Crystal & Space group & Case & Functional & Result & lab value \\
\hline
ordered Cd0.8Mg0.2S & I-4m2 & - & r²SCAN & a 4.130 angstrom; unit-cell edge length c 29.10 angstrom; D_calc 4.244 g/cc; average nearest-neighbor distance 2.517 angstrom & - \\
VCl2 & C2/m & +1.5% shear strain between [010] and [001] & r2SCAN+D3(BJ)-ATM & largest local spin magnetic moment μ_spin 2.565 μ_B; strain-induced change in total energy 0.103 meV per atom; shear stress σ_s 0.104 GPa & - \\
RbCaH2F & P4/mmm & - & N12 & m_h* (harmonic average over directions) 0.883 mₑ; G_Hill 23.20 GPa; aggregate Young's modulus Y (VRH) 56.02 GPa; C11 54.94 GPa; C12 9.30 GPa & - \\
K2AlInO4 & P2/m & - & GW (G0W0@HSE06) & calculated minimum direct band gap 5.574 eV & - \\
Cd2HfSnO6 & R3 & -3% biaxial strain in the (0001) plane & GLLB-SC & calculated bandgap energy 4.17 eV & - \\
CaCuIn2 & Cmcm & at 2 gigapascals & r²SCAN & a 4.382 angstrom; b-axis lattice constant 10.64 angstrom; unit-cell edge length c 7.354 angstrom; D_calc 6.459 g/cc; average nearest-neighbor distance 2.759 angstrom; d_min(In–first shell) 2.677 angstrom & CaCuIn2 (Cmcm): a = 4.442, b = 10.68, c = 7.449 Å (diffraction, on the paper's own axes) \\
Ga4NP2Bi & R3m & - & r2SCAN+SOC & formation energy -0.09 eV atom⁻¹ & - \\
ScAuSn & P6_3mc & - & r²SCAN & D_calc 9.296 g/cc; average nearest-neighbor distance 2.783 angstrom; a 4.543 angstrom; unit-cell edge length c 7.207 angstrom; ⟨d⟩ from the Au site to its 7 NNs 2.800 angstrom & - \\
TiNbPtAl3 & Amm2 & - & GGA-PBEsol & B_0 155 GPa & - \\
Au5Zn & P2/m & - & r²SCAN & calculated bandgap energy 0.00 eV & - \\
BaCu4As2 & Cmmm & +2.4% biaxial strain parallel to (100) & DFT-LDA & DOS near E_F (about ±0.2 eV) 0.366 states/eV per atom & - \\
ordered Zr0.5Ti0.5Al3 & P-6m2 & - & GGA-PBEsol & V/N 16.3 Å3/atom & - \\